Computed values

Within HSE06, N substituting for S (site 2 of 2) in Pb7S3Se4 [C2/m] (1 in 9) is found to have a theoretical widest DOS gap near the Fermi level E$_F$ of 0.738 eV and a theoretical HOMO-LUMO energy gap ΔE$_{HL}$ of 0.000 eV.
Within RS-DDH, a Mg-on-Na substitution (MgNa) (site 1 of 3) in Na$_2$Se$_3$Zr [No. 12] (1 in 12) is found to have a theoretical widest DOS gap near the Fermi level E$_F$ of 1.386 eV and a max. atomic spin moment m$_s$ of 0.135 Bohr magnetons.
Within r2SCAN+rVV10, a Br-on-I substitution (BrI) (2-fold site) in I$_6$In$_2$KY [No. 146] (1 in 18) is found to have a theoretical widest DOS gap near the Fermi level E$_F$ of 2.875 eV and a theoretical HOMO-LUMO energy gap ΔE$_{HL}$ of 2.875 eV.
Within HSE06, a neutral native Ga interstitial ($\mathrm{Ga_{i}}$) in Al$_5$GaN$_8$Sc$_2$ [No. 8] (32-atom cell) is found to have a theoretical widest DOS gap near the Fermi level E$_F$ of 2.287 eV and a theoretical HOMO-LUMO energy gap ΔE$_{HL}$ of 0.000 eV.
An As-on-Sn substitution (AsSn) in O$_6$Pb$_3$Sn [No. 148] (1 in 4) was studied in HSE06, where its theoretical widest DOS gap near the Fermi level E$_F$ equals 1.143 eV and its theoretical HOMO-LUMO energy gap ΔE$_{HL}$ equals 0.000 eV.
As measured, undoped CdO3Sn (ilmenite, R-3) has a band gap of 3.07 eV. Within HSE06, a Zr-on-Sn substitution (ZrSn) in ilmenite CdO$_3$Sn (12.5% Zr) is found to have a theoretical widest DOS gap near the Fermi level E$_F$ of 3.056 eV and a theoretical HOMO-LUMO energy gap ΔE$_{HL}$ of 3.056 eV.
GeOSr$_3$ [No. 74] was studied in r2SCAN-L, where its theoretical widest DOS gap near the Fermi level E$_F$ equals 0.413 eV and its theoretical HOMO-LUMO energy gap ΔE$_{HL}$ equals 0.413 eV.
F$_5$H$_4$K [No. 88] was studied in revPBE0, where its theoretical widest DOS gap near the Fermi level E$_F$ equals 10.58 eV and its theoretical HOMO-LUMO energy gap ΔE$_{HL}$ equals 10.58 eV.
Ba$_7$S$_{14}$Tl$_{12}$Zn$_2$ [No. 1] (middle pair) was studied in rVV10, where its theoretical widest DOS gap near the Fermi level E$_F$ equals 1.288 eV and its theoretical HOMO-LUMO energy gap ΔE$_{HL}$ equals 1.288 eV.
Measurements on undoped CdCeCsSe3 (orthorhombic, Cmcm) find a band gap of 2.4 eV. Within PBEsol, a Ba-on-Cs substitution (BaCs) in CdCeCsSe$_3$ [No. 63] (1 in 6) (remark: doubtful: the moment doesn't fit the electron count, so bands are partly filled on this k-mesh) is found to have a theoretical widest DOS gap near the Fermi level E$_F$ of 1.851 eV and a theoretical HOMO-LUMO energy gap ΔE$_{HL}$ of 0.000 eV.
In the lab, undoped AgAlO2 (Pna21) shows a band gap of 2.83 eV. Within HSE06, As substituting for Al in AgAlO2 [P63/mmc] (1 in 8) is found to have a theoretical widest DOS gap near the Fermi level E$_F$ of 1.103 eV and a theoretical HOMO-LUMO energy gap ΔE$_{HL}$ of 1.103 eV.
Within HLE16, a neutral interstitial Cu atom ($\mathrm{Cu_{i}}$) in O$_5$PbSr$_4$ [No. 79] (30-atom cell) is found to have a theoretical widest DOS gap near the Fermi level E$_F$ of 1.336 eV and a theoretical HOMO-LUMO energy gap ΔE$_{HL}$ of 1.256 eV.